DFT results

Crystal & Space group & System & Theory & Remark & Result & measured \\
\hline
AgCu & P3m1 & - & vdW-DF-cx & doubtful: it includes the strain energy of another functional's geometry & E$_{f}$ 0.1 eV per atom & - \\
CMoN2Ti2 & No. 156 & - & PET-MAD-S 1.6 (machine-learned potential) & - & average volume per atom 10 A^3/atom & - \\
elpasolite caesium silver indium chloride & - & +2% uniaxial strain along [111], other dimensions held & PBEsol & - & mean nearest-neighbour distance 2.782 angstrom; d$_{min}$(Ag–first shell) 2.683 angstrom; first-shell Ag bond distance (max.) 2.683 angstrom & - \\
Ba$_{2}$PbTi$_{3}$O$_{9}$ & P4/mmm & at 5 GPa & LAK & - & electron effective mass 0.69 mₑ & - \\
HfSnSiGeO8 & Cm & - & HSE06+D3(BJ) & - & calculated E$_{g}$^dir 4.447 eV & - \\
Mg$_{14}$VGa & Amm2 & - & r²SCAN & doubtful: it includes the strain energy of another functional's geometry & E$_{f}$ 0.0 eV per atom & - \\
ScAlIn$_{2}$O$_{6}$ & R3 & +2.4% biaxial strain in the (10-10) plane & r²SCAN & - & average volume per atom 12 A^3/atom & - \\
InSe & Pnnm & - & PET-OMAD-S (machine-learned potential) & - & bulk modulus B 30 GPa & InSe (3-layer polytype, R3m): bulk modulus = 35 GPa (ultrasonic measurement) \\
NiAs-type molybdenum mononitride & P6$_{3}$/mmc & - & PBEsol & doubtful & mean Fermi speed 3.675 10⁵ m/s & - \\
LuNbP$_{2}$I$_{2}$ & Pm & +3% biaxial strain in the (100) plane & LDA & - & electron effective mass 1.07 mₑ & - \\
GaAlO$_{3}$ & Pm$\bar{3}$m & on the lattice of InAlO3 & r²SCAN & - & bulk modulus B 166 GPa & - \\
ordered PbZr$_{0.5}$Ti$_{0.5}$O$_{3}$ & Amm2 & - & PBE & - & directional harmonic mean hole mass ⟨1/m$_{h}$*⟩⁻¹ 0.569 mₑ & - \\
BaPbTi2O6 & P4/mmm & - & PBE & doubtful: it includes the strain energy of another functional's geometry & E$_{f}$ -2.7 eV per atom & - \\
Sc$_{2}$O$_{2}$Se & I4/mmm & - & PBEsol & - & average volume per atom 14 A^3/atom & - \\
ordered Hf$_{0.6}$Zr$_{0.4}$N & Immm & -1% biaxial strain in the (100) plane & r²SCAN & - & first-shell N bond distance (max.) 2.308 angstrom; ε$_{zz}$ (z normal to the (100) plane) 0.727 % & - \\
SiPH$_{6}$F & - & two-dimensional (2D) nanosheet & PBE0@PBE & doubtful & IP 8.7 eV & - \\
Ti6CoCu & P-6m2 & - & MACE-MPA-0 (machine-learned potential) & - & elastic stiffness coefficient c$_{11}$ -6.77 GPa; elastic stiffness coefficient c$_{12}$ 235.6 GPa; elastic stiffness coefficient c$_{13}$ 83.53 GPa; elastic stiffness coefficient c$_{33}$ 145.3 GPa; elastic stiffness coefficient c$_{44}$ -20.07 GPa & - \\
GeSnSi4N8 & P1 & - & HSE06@PBE & - & calculated E$_{gap}$ 4.2 eV & - \\
ordered W$_{0.5}$Mo$_{0.5}$S$_{1.75}$Se$_{0.25}$ & Pm & - & GFN1-xTB (tight binding) & - & electron effective mass 0.79 mₑ & - \\
MoAg & P4/nmm & on the lattice of ZrAg & PBE & - & in-plane ρλ product 9.324 10⁻¹⁶ Ω m²; ρλ along the c-axis 14.49 10⁻¹⁶ Ω m² & - \\
BiSbTe$_{3}$ & - & two-dimensional (2D) nanosheet, -1.5% biaxial strain in its plane & PBEsol & - & softest optical mode frequency at q = 0 (negative if unstable) 43.00 1/cm & - \\
InAlCO & P3m1 & +1.2% biaxial strain in the (0001) plane & PBEsol & - & average volume per atom 14 A^3/atom & - \\
MnCu$_{2}$F$_{6}$ & P2$_{1}$/c & - & r²SCAN & - & magnetic moment per atom 0.3 μB per atom & - \\
LiScS$_{2}$ & R$\bar{3}$m & -3% biaxial strain in the (0001) plane, other dimensions held & PBE & - & total energy per atom referenced to zero strain 17.73 meV atom⁻¹; mean biaxial stress (tension positive) -5.582 GPa & - \\